Calculated properties

AgCuAl₄ (P3m1)
functional: DFT (r2SCAN)
lattice constant a: 2.824 Å
lattice constant c: 13.36 Å
density: 5.029 g/cm³
mean distance to the nearest neighbour: 2.707 Å

InGaAsSb (Pmm2)
functional: DFT (r2SCAN)
lattice constant a: 4.310 Å
lattice constant b: 4.333 Å
lattice constant c: 12.29 Å
density: 5.518 g/cm³
mean distance to the nearest neighbour: 2.622 Å
shortest distance from Ga to its first shell of neighbours: 2.525 Å

ordered Sn₀.₃₇₅Si₀.₁₂₅Ge₀.₅ (Cm)
functional: DFT (r2SCAN)
lattice constant a: 14.14 Å
lattice constant b: 4.221 Å
lattice constant c: 7.347 Å
density: 5.189 g/cm³
mean distance to the nearest neighbour: 2.531 Å
β of the conventional cell: 99.91 °

Ta₄AlW₅ (P4/mmm)
functional: DFT (r2SCAN)
lattice constant a: 3.278 Å
lattice constant c: 15.39 Å
density: 16.77 g/cm³
mean distance to the nearest neighbour: 2.769 Å
shortest distance from W to its first shell of neighbours: 2.685 Å
longest distance from W to its first shell of neighbours: 3.278 Å

ZnTe (zinc telluride), +1.5% biaxial strain in the (111) plane
functional: DFT (r2SCAN)
lattice constant a: 6.157 Å
density: 5.493 g/cm³
mean distance to the nearest neighbour: 2.649 Å
shortest distance from Te to its first shell of neighbours: 2.649 Å
longest distance from Te to its first shell of neighbours: 2.672 Å
strain normal to the (111) plane: -0.814 %
lab value: unstrained ZnTe (cubic, F-43m): density = 5.51 g/cm³ (298 K); unstrained ZnTe (zincblende, F-43m): a = 6.104 Å (298 K)

La2O2Te (I4/mmm)
functional: DFT (r2SCAN)
lattice constant a: 4.128 Å
lattice constant c: 13.15 Å
density: 6.486 g/cm³
mean distance to the nearest neighbour: 2.626 Å
mean distance from Te to its 22 nearest neighbours: 3.875 Å
lab value: a = 4.119, c = 13.085 Å (powder X-ray diffraction)

AlSiCN (P3m1)
functional: DFT (r2SCAN)
lattice constant a: 3.091 Å
lattice constant c: 5.022 Å
density: 3.241 g/cm³
mean distance to the nearest neighbour: 1.846 Å

monoclinic zinc tungstate, -1.2% uniaxial strain along [001]
functional: DFT (r2SCAN)
lattice constant a: 4.694 Å
lattice constant b: 5.752 Å
lattice constant c: 4.854 Å
density: 7.938 g/cm³
mean distance to the nearest neighbour: 1.865 Å
shortest distance from W to its first shell of neighbours: 1.790 Å
lab value: ZnWO4 (wolframite, P2/c): a = 4.68, b = 5.712, c = 4.933 Å (powder x-ray diffraction, on the paper's own axes); unstrained ZnWO4 (wolframite, P2/c): density = 7.872 g/cm³ (298 K, X-ray diffraction)

MgIrRhAl (F4̄3m)
functional: DFT (r2SCAN)
lattice constant a: 6.050 Å
density: 10.39 g/cm³
mean distance to the nearest neighbour: 2.620 Å

KAuBr₂ (R3̄m)
functional: DFT-PBEsol
lattice constant a: 5.274 Å
lattice constant c: 22.00 Å
density: 3.721 g/cm³
mean distance to the nearest neighbour: 2.612 Å
mean distance from K to its 6 nearest neighbours: 3.306 Å

Hf₂BTe (R3̄m)
functional: DFT (r2SCAN)
lattice constant a: 3.626 Å
lattice constant c: 19.93 Å
density: 10.88 g/cm³
mean distance to the nearest neighbour: 2.555 Å

Y2Se3 (C2/m)
functional: hybrid DFT (HSE06)
lattice constant a: 7.095 Å
lattice constant b: 12.27 Å
lattice constant c: 7.039 Å
density: 4.768 g/cm³
mean distance to the nearest neighbour: 2.840 Å
β of the conventional cell: 109.5 °
lab value: Y2Se3 (Fddd): density = 5.13 g/cm³

Ba₂Sr₂P₂O (I4/mmm)
functional: DFT-PBEsol
lattice constant a: 4.824 Å
lattice constant c: 16.60 Å
density: 4.539 g/cm³
mean distance to the nearest neighbour: 2.783 Å

Pb₂Sn₂SSe₃ (Pmm2)
functional: DFT (r2SCAN)
lattice constant a: 4.255 Å
lattice constant b: 6.083 Å
lattice constant c: 8.648 Å
density: 6.831 g/cm³
mean distance to the nearest neighbour: 2.916 Å

InGaPSb (Pmm2), +1.5% uniaxial strain along [100]
functional: hybrid DFT (HSE06)
lattice constant a: 4.289 Å
lattice constant b: 4.249 Å
lattice constant c: 11.98 Å
density: 5.127 g/cm³
mean distance to the nearest neighbour: 2.574 Å
shortest distance from Sb to its first shell of neighbours: 2.628 Å

FeGa₂Te₄ (P4̄2m), -2.4% uniaxial strain along [001]
functional: DFT (r2SCAN)
remark: not the ground state
lattice constant a: 5.959 Å
lattice constant c: 6.001 Å
density: 5.500 g/cm³
mean distance to the nearest neighbour: 2.628 Å
shortest distance from Ga to its first shell of neighbours: 2.647 Å
longest distance from Ga to its first shell of neighbours: 2.647 Å

TiGeO₄ (I4̄m2), -2.4% biaxial strain in the (110) plane
functional: DFT (r2SCAN)
lattice constant a: 3.705 Å
lattice constant c: 9.381 Å
density: 4.765 g/cm³
mean distance to the nearest neighbour: 1.879 Å
shortest distance from Ti to its first shell of neighbours: 1.914 Å
longest distance from Ti to its first shell of neighbours: 1.985 Å

Na2YBiO4 (P2/m), at 2.5 GPa
functional: DFT (r2SCAN)
lattice constant a: 5.804 Å
lattice constant b: 3.427 Å
lattice constant c: 5.976 Å
density: 6.060 g/cm³
mean distance to the nearest neighbour: 2.348 Å
shortest distance from Bi to its first shell of neighbours: 2.378 Å

Au₂Ag₈InSb (C2/m), at 5 GPa
functional: DFT (r2SCAN)
lattice constant a: 8.207 Å
lattice constant b: 8.146 Å
lattice constant c: 6.609 Å
density: 11.79 g/cm³
mean distance to the nearest neighbour: 2.868 Å
shortest distance from Au to its first shell of neighbours: 2.891 Å

BeHgS₂ (P4̄m2)
functional: DFT (r2SCAN)
lattice constant a: 3.711 Å
lattice constant c: 5.680 Å
density: 5.810 g/cm³
mean distance to the nearest neighbour: 2.254 Å
shortest distance from Hg to another atom: 2.544 Å

ZrWN2 (P-6)
functional: DFT (r2SCAN)
lattice constant a: 5.266 Å
lattice constant c: 5.855 Å
density: 10.74 g/cm³
mean distance to the nearest neighbour: 2.097 Å

hexagonal Ac2O3 (P-3m1), at 8 GPa
functional: DFT (r2SCAN)
lattice constant a: 4.050 Å
lattice constant c: 6.023 Å
density: 9.743 g/cm³
mean distance to the nearest neighbour: 2.496 Å
lab value: Ac2O3 (P-3m1) at ambient pressure: density = 9.19 g/cm³ (printed as specific gravity); Ac2O3 (hexagonal La2O3 type, P-3m1) at ambient pressure: a = 4.07, c = 6.29 Å (X-ray diffraction)

In4NP3 (Pmm2)
functional: DFT (r2SCAN)
lattice constant a: 4.011 Å
lattice constant b: 8.091 Å
lattice constant c: 5.625 Å
density: 5.150 g/cm³
mean distance to the nearest neighbour: 2.368 Å

ordered HfS₁.₅Se₀.₅ (P3̄m1)
functional: r²SCAN+D3(BJ)
lattice constant a: 7.315 Å
lattice constant c: 5.992 Å
density: 6.365 g/cm³
mean distance to the nearest neighbour: 2.562 Å

TiSiC₂ (P4̄m2), at 15 GPa
functional: DFT (r2SCAN)
lattice constant a: 3.116 Å
lattice constant c: 4.521 Å
density: 3.783 g/cm³
mean distance to the nearest neighbour: 1.897 Å
shortest distance from Si to its first shell of neighbours: 1.867 Å
longest distance from Si to its first shell of neighbours: 1.867 Å

orthorhombic nickel monosilicide (Pnma), +3% biaxial strain in the (001) plane
functional: DFT (r2SCAN)
lattice constant a: 5.275 Å
lattice constant b: 3.443 Å
lattice constant c: 5.398 Å
density: 5.879 g/cm³
mean distance to the nearest neighbour: 2.284 Å
shortest distance from Si to its first shell of neighbours: 2.284 Å
lab value: NiSi (Pnma): a = 5.15, b = 3.35, c = 5.6 Å (powder, X-ray diffraction, on the paper's own axes); unstrained NiSi (Pnma): density = 5.927 g/cm³ (X-ray)

La₂RuP (Amm2)
functional: DFT-PBEsol
lattice constant a: 4.125 Å
lattice constant b: 4.200 Å
lattice constant c: 10.57 Å
density: 7.436 g/cm³
mean distance to the nearest neighbour: 2.752 Å

Pb2Cd2SSe3 (Pm)
functional: DFT-PBEsol
lattice constant a: 7.106 Å
lattice constant b: 4.116 Å
lattice constant c: 7.119 Å
density: 7.681 g/cm³
mean distance to the nearest neighbour: 2.834 Å
β of the conventional cell: 109.4 °

LaPdGa₆ (P4/mmm)
functional: DFT-PBEsol
lattice constant a: 4.354 Å
lattice constant c: 7.847 Å
density: 7.410 g/cm³
mean distance to the nearest neighbour: 2.611 Å
lab value: a = 4.376, c = 7.923 Å (single crystal, single-crystal X-ray diffraction)

ordered Sn₀.₅Ge₀.₅ (R3̄m), at 2 GPa
functional: DFT (r2SCAN)
lattice constant a: 4.279 Å
lattice constant c: 21.27 Å
density: 5.653 g/cm³
mean distance to the nearest neighbour: 2.594 Å
shortest distance from Sn to its first shell of neighbours: 2.620 Å
longest distance from Sn to its first shell of neighbours: 2.726 Å

Ga8N5P3 (P3m1)
functional: DFT (r2SCAN)
lattice constant a: 3.430 Å
lattice constant c: 22.58 Å
density: 5.203 g/cm³
mean distance to the nearest neighbour: 2.045 Å

RbGaBr₆ (P1)
functional: DFT (r2SCAN)
lattice constant a: 6.415 Å
lattice constant b: 6.831 Å
lattice constant c: 7.447 Å
density: 3.345 g/cm³
mean distance to the nearest neighbour: 2.510 Å